Simulation summary

When Ba2As(110) surface [Fm-3m, no. 225] (16.4-Å-thick slab) is calculated with vdW-DF3-opt2, the computed energy band gap is 0.00 eV. When BaBiS2F(100) surface [P4/nmm, no. 129] (10.3-Å-thick slab) is calculated with r2SCAN meta-GGA (remark: doubtful: the gap is so narrow that the bands may be crossed or inverted), the computed energy band gap is 0.14 eV. When Mg2HgZnS4 [I-42m, no. 121] is calculated with HSEsol, the computed energy band gap is 2.78 eV. We ran HSE06 hybrid DFT on the (100) surface of YRhAu2 [I-4m2] (12.5 Å film) and found that its computed energy band gap is 0.00 eV. We ran HSE06 hybrid DFT on YIr4Ge6 [I-42m] and found that its computed energy band gap is 0.00 eV. We ran r2SCAN meta-GGA on InAl4P4As(11-20) surface [R3m, no. 160] (7.9-Å-thick slab) and found that its computed energy band gap is 1.71 eV. We ran HISS on MnNi3 [P63/mmc, no. 194] and found that its computed energy band gap is 0.00 eV. In experiments on MnNi3 (ordered fcc, Pm-3m), the band gap is 0 eV (metallic, no gap). When the (100) surface of RhAgTe4 [P2/m] (20.5 Å film) is calculated with HSE06 hybrid DFT, the computed energy band gap is 0.00 eV. We ran TPSSh on ordered CdS0.25Te0.75 [Cm, no. 8] and found that its computed energy band gap is 1.06 eV. When Rb2HOBr [P21/m, no. 11] is calculated with r2SCAN+rVV10, the computed energy band gap is 4.03 eV. We ran DFT (PBEsol) on Sc2CuNi5Ge [Cm] and found that its computed energy band gap is 0.00 eV. We ran DFT-LDA on AcLaTl2Te2Se2 [P2/m, no. 10] and found that its computed energy band gap is 1.32 eV. When FeCoGa(100) surface [I4mm, no. 107] (7.1-Å-thick slab) is calculated with HSE06 hybrid DFT, the computed energy band gap is 0.00 eV. When TiVW(100) surface [P4/nmm, no. 129] (10.8-Å-thick slab) is calculated with r2SCAN meta-GGA, the computed energy band gap is 0.00 eV. When NbPd2(100) surface [I4/mmm, no. 139] (5.0-Å-thick slab) is calculated with HSE06 hybrid DFT, the computed energy band gap is 0.00 eV. When Ag3Cu(101) surface [P4/nmm, no. 129] (8.4-Å-thick slab) is calculated with r2SCAN+SOC, the computed energy band gap is 0.00 eV. We ran HSE06 hybrid DFT on CaAg2GeS4 [I222] and found that its computed energy band gap is 1.29 eV. We ran optB88-vdW on PtNi3(100) surface [I4/mmm, no. 139] (5.4-Å-thick slab) and found that its computed energy band gap is 0.00 eV. We ran HSE06 hybrid DFT on the (100) surface of MgPtIn [I4mm] (8.7 Å film) and found that its computed energy band gap is 0.00 eV. We ran r2SCAN meta-GGA on a thin film exposing the (001) face of ScTi3 (thickness ≈ 9 Å, indexed as {0001} in the underlying hexagonal cell) and found that its computed energy band gap is 0.00 eV. When a (100) film of ZrTiAs (about 8 Å thick, with V for the outermost Ti) is calculated with r2SCAN meta-GGA (remark: doubtful), the computed energy band gap is 0.00 eV. We ran HISS on Fe2Ge(001) surface [I4/mmm, no. 139] (11.6-Å-thick slab) and found that its computed energy band gap is 0.00 eV. We ran HSE06 hybrid DFT on ordered Mg0.25Zn0.75O(100) surface [I4/mmm, no. 139] (10.6-Å-thick slab) and found that its computed energy band gap is 2.75 eV. Measurements on Mg0.25Zn0.75O (alloy, P63mc) find a band gap of 3.83 eV (film, optical absorption). We ran HSE06 hybrid DFT on Au6Zn8Ga(0001) surface [R-3, no. 148] (10.7-Å-thick slab) and found that its computed energy band gap is 0.00 eV.